DFT results

| Crystal | Space group | Case | Functional | Remark | Result | measured |
|---|---|---|---|---|---|---|
| Li4BaSb2 | R-3m | - | SevenNet-0+D3(BJ) (machine-learned potential) | - | lowest optical phonon at the zone centre (negative if imaginary) 52.55 cm⁻¹ | - |
| NaAsTe2 | #160 | - | DFT (LDA) | - | formation energy -0.34 eV/atom | - |
| Na3HF2 | #164 | - | DFT-HSE06 | - | volume 12.9 Å³/atom | - |
| ZrCaP2O8 | #12 | - | DFT-r2SCAN | - | lowest optical phonon at the zone centre (negative if imaginary) 37.42 cm⁻¹; mean electronic relative permittivity 2.967; long-wavelength refractive index (mean over directions) 1.723 | - |
| CaNa2S2 | P-3m1 | - | r2SCAN+D3(BJ) | - | mean electron effective mass 0.31 m_e | - |
| tetragonal MoO2 | - | - | SCAN | - | volume 11.4 Å³/atom | volume 11.02 Å³/atom (diffraction) |
| W2InCsO8 | #164 | -2% biaxial strain parallel to (10-10) | DFT-PBEsol | - | lowest optical phonon at the zone centre (negative if imaginary) -37.79 cm⁻¹; mean electronic relative permittivity 2.900; long-wavelength refractive index (mean over directions) 1.703 | - |
| hexagonal Na3P | P63/mmc | - | SCAN | - | volume 22.9 Å³/atom | volume 23.32 Å³/atom (165 K, diffraction) |
| W5AlTa4 | #123 | - | DFT-PBEsol | without LO-TO splitting | highest zone-center phonon frequency 347 cm-1 | - |
| SrCo2Ga2 | I4/mmm | - | DFT-HSE06 | - | shear modulus (Hill average) 44.66 GPa; Young's modulus (Hill average) 106.7 GPa; elastic constant C11 199.6 GPa; elastic constant C12 12.40 GPa; elastic constant C13 27.66 GPa; elastic constant C33 59.49 GPa | - |
| Zr2SSeTe2 | #156 | +1% [11-20] uniaxial strain | r2SCAN+D3(BJ) | - | mean transverse strain -0.203 % | - |
| PbSnIn2 | #119 | +2% [010] uniaxial strain | DFT-r2SCAN | - | lowest optical phonon at the zone centre (negative if imaginary) 44.77 cm⁻¹ | - |
| Ga3Al3Ni4Mo2 | #139 | - | DFT-r2SCAN | - | density of states within about 0.4 eV of the Fermi level 0.460 states/eV per atom | - |
| PdNaCsH2 | #107 | - | DFT (LDA) | without LO-TO splitting | highest zone-center phonon frequency 1818 cm-1 | - |
| Zn5Se2S2Te | Imm2 | - | Stillinger-Weber (force field) | - | volume 22.8 Å³/atom | - |
| TaLaO4 | #36 | - | MS2 | doubtful: it includes the strain energy of another functional's geometry | formation energy -3.39 eV/atom | - |